diamond cubic Si (space group Fd-3m), under 8 GPa pressure by spline MEAM (force field) => cell volume per atom 18 A^3/atom [experimental value: Si (Fd-3m) at ambient pressure: volume 20.02 Å³/atom (298 K, diffraction)]
CsCl-type BeNi by SCAN => cell volume per atom 9 A^3/atom